Calculated properties

crystal	symmetry	case	theory	remark	result	observed
La2Y3PdPt	P-1	-	r2SCAN	-	unit-cell parameter a 6.650 Å; unit-cell edge length b 7.538 Å; unit cell dimension c 8.778 Å; ρ 7.032 g cm⁻³; average nearest-neighbour interatomic distance 2.923 Å; distance from yttrium to the closest atom in its first coordination shell 2.847 Å	-
monoclinic Ag₂SbGaTe₄	C2	-	HSE06	-	unit-cell parameter a 9.192 Å; unit-cell edge length b 12.94 Å; unit cell dimension c 6.501 Å; ρ 5.578 g cm⁻³; average nearest-neighbour interatomic distance 2.730 Å; conventional unit-cell parameter β 135.0 °	-
Ta	Im-3m	-	r2SCAN	-	unit-cell parameter a 3.305 Å; ρ 16.65 g cm⁻³; average nearest-neighbour interatomic distance 2.862 Å; distance from tantalum to the closest atom in its first coordination shell 2.862 Å; distance from tantalum to the furthest atom in its first coordination sphere 2.862 Å	a = 3.31 Å (bcc), density 16600 kg/m³ (at STP)
Ag2SiO3	P212121	-	r2SCAN	-	unit-cell parameter a 4.550 Å; unit-cell edge length b 6.983 Å; unit cell dimension c 10.15 Å; ρ 6.010 g cm⁻³; average nearest-neighbour interatomic distance 1.821 Å; distance from silver to the closest atom in its first coordination shell 2.145 Å	a = 4.527, b = 7.108, c = 9.959 Å (diffraction, on the paper's own axes), density 6070 kg/m³ (orthorhombic)
rhombohedral CdAg₂AuSc₄	R3̄m	-	r2SCAN	-	unit-cell parameter a 4.855 Å; unit cell dimension c 23.77 Å; ρ 7.238 g cm⁻³; average nearest-neighbour interatomic distance 2.903 Å; distance from cadmium to the closest atom in its first coordination shell 3.016 Å; distance from cadmium to the furthest atom in its first coordination sphere 3.341 Å	-
Co2N	Pnnm	-	PBEsol	-	unit-cell parameter a 4.224 Å; unit-cell edge length b 4.484 Å; unit cell dimension c 2.792 Å; ρ 8.284 g cm⁻³; average nearest-neighbour interatomic distance 1.848 Å	a = 4.606 Å (X-ray powder photographs, on the paper's own axes), density 7.66 g/cm³ (X-ray density)
cubic Ga₄Ni₄Ru₃FeMn₄	P4̄3m	-	r2SCAN	-	unit-cell parameter a 5.846 Å; ρ 9.078 g cm⁻³; average nearest-neighbour interatomic distance 2.506 Å; distance from nickel to the closest atom in its first coordination shell 2.514 Å; distance from nickel to the furthest atom in its first coordination sphere 2.923 Å	-
tetragonal CuRuCaSi₂	I4̄m2	-1.5% biaxial strain parallel to (001)	r2SCAN	-	unit-cell parameter a 3.957 Å; unit cell dimension c 10.26 Å; ρ 5.390 g cm⁻³; average nearest-neighbour interatomic distance 2.512 Å; distance from ruthenium to the closest atom in its first coordination shell 2.373 Å; distance from ruthenium to the furthest atom in its first coordination sphere 2.373 Å	-
monoclinic BaGeAs₂O₈	C2/m	-1.6% biaxial strain parallel to (001)	r2SCAN	-	unit-cell parameter a 7.976 Å; unit-cell edge length b 5.253 Å; unit cell dimension c 7.886 Å; ρ 4.925 g cm⁻³; average nearest-neighbour interatomic distance 1.789 Å; distance from arsenic to the closest atom in its first coordination shell 1.671 Å	-
monoclinic HgCd₅O₆	C2/m	-	r2SCAN	-	unit-cell parameter a 5.828 Å; unit-cell edge length b 10.07 Å; unit cell dimension c 5.826 Å; ρ 8.861 g cm⁻³; average nearest-neighbour interatomic distance 2.340 Å; conventional unit-cell parameter β 109.7 °	-
cubic calcium pyrotantalate	Fd3̄m	[111] axis strained uniaxially by -0.8%	HSE06	-	unit-cell parameter a 10.43 Å; ρ 6.497 g cm⁻³; average nearest-neighbour interatomic distance 2.046 Å; distance from tantalum to the closest atom in its first coordination shell 1.964 Å; distance from tantalum to the furthest atom in its first coordination sphere 1.975 Å; mean transverse strain ε_trans 0.177 %	unstrained Ca2Ta2O7 (Fd-3m): a = 10.37 Å (diffraction)
C8H20Cu2I2N4S4	P-1	-	HSE06+D3	-	unit-cell parameter a 7.419 Å; unit-cell edge length b 8.101 Å; unit cell dimension c 9.372 Å; ρ 2.271 g cm⁻³; average nearest-neighbour interatomic distance 1.285 Å; distance from copper to the closest atom in its first coordination shell 2.294 Å	a = 7.429, b = 8.076, c = 9.614 Å (single crystal, 296 K, single-crystal X-ray diffraction, on the paper's own axes)
trigonal NiPt₂Zr₃Ge₃	P3m1	+0.5% biaxial strain parallel to (112̄0)	HSE06	-	unit-cell parameter a 4.296 Å; unit cell dimension c 10.54 Å; ρ 9.311 g cm⁻³; average nearest-neighbour interatomic distance 2.588 Å; distance from platinum to the closest atom in its first coordination shell 2.631 Å; distance from platinum to the furthest atom in its first coordination sphere 2.697 Å	-
C2H2Cl4	P21/c	at 1 GPa	r²SCAN+D3(BJ)	-	unit-cell parameter a 8.579 Å; unit-cell edge length b 10.24 Å; unit cell dimension c 11.99 Å; ρ 2.118 g cm⁻³; average nearest-neighbour interatomic distance 1.430 Å; distance from carbon to the closest atom in its first coordination shell 1.088 Å	-
GaAlPAs	Pmm2	+0.75% biaxial strain in the (100) plane	PBEsol	-	unit-cell parameter a 3.915 Å; unit-cell edge length b 3.964 Å; unit cell dimension c 5.597 Å; ρ 3.873 g cm⁻³; average nearest-neighbour interatomic distance 2.400 Å; distance from gallium to the closest atom in its first coordination shell 2.384 Å	-
BaScRhO6	P-31c	-3% biaxial strain in the (0001) plane	r2SCAN	-	unit-cell parameter a 5.183 Å; unit cell dimension c 11.72 Å; ρ 4.642 g cm⁻³; average nearest-neighbour interatomic distance 1.998 Å; distance from rhodium to the closest atom in its first coordination shell 1.895 Å; distance from rhodium to the furthest atom in its first coordination sphere 1.895 Å	-
rhombohedral MoY₃O₆	R3̄	-	r2SCAN	doubtful: a missing or small moment may come from starting with too little spin, or none	unit-cell parameter a 9.841 Å; unit cell dimension c 9.418 Å; ρ 5.785 g cm⁻³; average nearest-neighbour interatomic distance 2.136 Å; distance from molybdenum to the closest atom in its first coordination shell 2.017 Å; distance from molybdenum to the furthest atom in its first coordination sphere 2.158 Å	-
orthorhombic InAgPdPt	Pmmm	-	r2SCAN	-	unit-cell parameter a 3.828 Å; unit-cell edge length b 4.151 Å; unit cell dimension c 4.200 Å; ρ 13.04 g cm⁻³; average nearest-neighbour interatomic distance 2.823 Å	-
monoclinic Sn₂SrRb₂S₄	C2/m	+1% biaxial strain parallel to (001)	HSE06	-	unit-cell parameter a 18.02 Å; unit-cell edge length b 4.173 Å; unit cell dimension c 8.431 Å; ρ 3.662 g cm⁻³; average nearest-neighbour interatomic distance 2.761 Å; distance from sulfur to the closest atom in its first coordination shell 2.499 Å	-
monoclinic PbSnPd₄YMg	C2/m	P = 10 GPa	r2SCAN	-	unit-cell parameter a 15.31 Å; unit-cell edge length b 4.581 Å; unit cell dimension c 7.978 Å; ρ 10.42 g cm⁻³; average nearest-neighbour interatomic distance 2.721 Å; distance from palladium to the closest atom in its first coordination shell 2.611 Å	-
L12 NbCo3	Pm-3m	-	r2SCAN	-	unit-cell parameter a 3.601 Å; ρ 9.594 g cm⁻³; average nearest-neighbour interatomic distance 2.546 Å; distance from niobium to the closest atom in its first coordination shell 2.546 Å; distance from niobium to the furthest atom in its first coordination sphere 2.546 Å	-
tetragonal AgPd₂Cr	P4/mmm	P = 8 GPa	PBEsol	-	unit-cell parameter a 3.917 Å; unit cell dimension c 3.689 Å; ρ 10.94 g cm⁻³; average nearest-neighbour interatomic distance 2.690 Å; distance from palladium to the closest atom in its first coordination shell 2.690 Å; distance from palladium to the furthest atom in its first coordination sphere 2.770 Å	-
trigonal W₂Mo₂S₅Te₃	P3m1	-	r²SCAN+rVV10	-	unit-cell parameter a 3.300 Å; unit cell dimension c 26.13 Å; ρ 7.432 g cm⁻³; average nearest-neighbour interatomic distance 2.493 Å	-
monoclinic C₄H₈CuN₂O₄	P2₁/c	-	HSE06+D3	-	unit-cell parameter a 9.395 Å; unit-cell edge length b 5.077 Å; unit cell dimension c 14.07 Å; ρ 2.238 g cm⁻³; average nearest-neighbour interatomic distance 1.164 Å; conventional unit-cell parameter β 110.6 °	a = 9.427 Å (single crystal, 298 K, single-crystal X-ray diffraction, on the paper's own axes)
trigonal In₃Cu	P3m1	-	r2SCAN	-	unit-cell parameter a 3.331 Å; unit cell dimension c 27.82 Å; ρ 7.602 g cm⁻³; average nearest-neighbour interatomic distance 2.916 Å; smallest separation between any copper atom and another atom 2.719 Å	-
orthorhombic Ni₇Co₂Mn₃	Pmmm	P = 8 GPa	PBEsol	-	unit-cell parameter a 3.424 Å; unit-cell edge length b 3.460 Å; unit cell dimension c 10.39 Å; ρ 9.354 g cm⁻³; average nearest-neighbour interatomic distance 2.428 Å; distance from manganese to the closest atom in its first coordination shell 2.419 Å	-
Sc2Te3	Fddd	-	HSE06	-	unit-cell parameter a 8.304 Å; unit-cell edge length b 11.71 Å; unit cell dimension c 24.78 Å; ρ 5.212 g cm⁻³; average nearest-neighbour interatomic distance 2.904 Å; distance from tellurium to the closest atom in its first coordination shell 2.900 Å	a = 8.222, b = 11.629, c = 24.608 Å (298 K, diffraction, on the paper's own axes); Sc2Te3 (phase not stated): density 5.29 g/cm³
monoclinic Hg₂GeSiAs₄	C2	-	PBEsol	-	unit-cell parameter a 8.369 Å; unit-cell edge length b 11.24 Å; unit cell dimension c 5.918 Å; ρ 6.763 g cm⁻³; average nearest-neighbour interatomic distance 2.452 Å	-
AlGaNb2O8	Cm	-0.5% uniaxial strain along [001]	r2SCAN	-	unit-cell parameter a 12.32 Å; unit-cell edge length b 3.788 Å; unit cell dimension c 6.523 Å; ρ 4.695 g cm⁻³; average nearest-neighbour interatomic distance 1.873 Å; distance from oxygen to the closest atom in its first coordination shell 1.792 Å	-
tetragonal Ru₂N	I4₁/amd	-	r2SCAN	-	unit-cell parameter a 4.048 Å; unit cell dimension c 8.246 Å; ρ 10.63 g cm⁻³; average nearest-neighbour interatomic distance 2.029 Å	-
orthorhombic Pt₅IrMo₂	Amm2	-	r2SCAN	-	unit-cell parameter a 4.586 Å; unit-cell edge length b 5.500 Å; unit cell dimension c 9.615 Å; ρ 18.62 g cm⁻³; average nearest-neighbour interatomic distance 2.706 Å; distance from molybdenum to the closest atom in its first coordination shell 2.739 Å	-
tetragonal AlIn₂Sb₃	I4/mmm	[110] axis strained uniaxially by -3%	r2SCAN	-	unit-cell parameter a 4.177 Å; unit cell dimension c 18.03 Å; ρ 6.570 g cm⁻³; average nearest-neighbour interatomic distance 2.880 Å; distance from indium to the closest atom in its first coordination shell 2.904 Å; distance from indium to the furthest atom in its first coordination sphere 3.096 Å	-